Calculated properties

crystal & space group & case & theory & remark & result & experiment \\
\hline
orthorhombic SiSe2 & Ibam & - & r2SCAN+rVV10 & - & effective hole mass mh* along the direction of largest mass 3.44 mₑ; splitting between the top two valence bands at the VBM 0.84 eV; closest approach in energy of the next band to the lowest conduction band in the vicinity of the CBM 1.47 eV; minimum splitting between the top two valence bands near the VBM 0.69 eV & - \\
BiGeSbO₆ & P312, no. 149 & gap: HSE06, wavelength: 589, thickness: 500 & r2SCAN with independent particles and HSE06's gap, at long wavelengths & - & index of refraction n(λ → ∞) at the independent-particle level 2.09; static birefringence Δn (IPA) 0.001 & - \\
CaLa₂Sn & P4/mmm, no. 123 & - & r²SCAN & - & density ρ 5.64 g cm⁻³; decomposition energy ΔEd (compound minus competing phases) 73 meV/atom; cohesive energy 3.79 eV/atom; N(EF) 1.01 per eV per atom & - \\
AcReN₃ & Pm3̄m, no. 221 & - & GGA-PBEsol & - & electron-phonon-coupling-weighted log-average phonon energy 25.1 meV; clean-limit London penetration depth 46 nm; intrinsic coherence length ξ0 211 nm; superconducting gap variation over the Fermi surface 25 %; twice the first moment of the Eliashberg function α²F(ω) 982 meV² & - \\
YNiPO & P4/nmm & - & r²SCAN & - & enthalpy of formation -2.13 eV/atom & - \\
gallium sesquioxide & Cc, no. 9 & - & r²SCAN & - & density ρ 4.61 g cm⁻³; decomposition energy ΔEd (compound minus competing phases) 136 meV/atom; cohesive energy 4.79 eV/atom & Ga2O3 (C2/m): cohesive energy = 4.94 eV per atom (heats of formation); Ga2O3 (α, R-3c): density = 6.46 g/cm³ \\
Ca₂H₂(CN₂) & P3̄m1, no. 164 & - & r2SCAN+rVV10 & without LO-TO splitting & ω_max(Γ) 2133 cm⁻¹ & - \\
NaAsTe₂ & P2₁, no. 4 & - & HSE06 with spin-orbit coupling & - & ΔEg (smallest vertical gap minus band gap, HSE06 with SOC) 0.17 eV; SOC-induced band gap narrowing (HSE06) 0.19 eV & - \\
NaLiSiS₃ & Cc, no. 9 & - & r²SCAN & - & net magnetic moment μ 0.00 μ_B/atom & - \\
Cu₂₀Ge₁₉O₃₀ & P2/m, no. 10 & - & r²SCAN & - & enthalpy of formation -1.08 eV/atom & - \\
chromium sesquiselenide & P6₃/mcm, no. 193 & - & r2SCAN+rVV10 & - & average volume per atom 19.0 Å3/atom & Cr2Se3 (R-3): volume = 19.49 Å³/atom (diffraction) \\
TlIF & C2/m, no. 12 & - & rev-vdW-DF2 & - & density ρ 6.11 g cm⁻³; decomposition energy ΔEd (compound minus competing phases) 34 meV/atom & - \\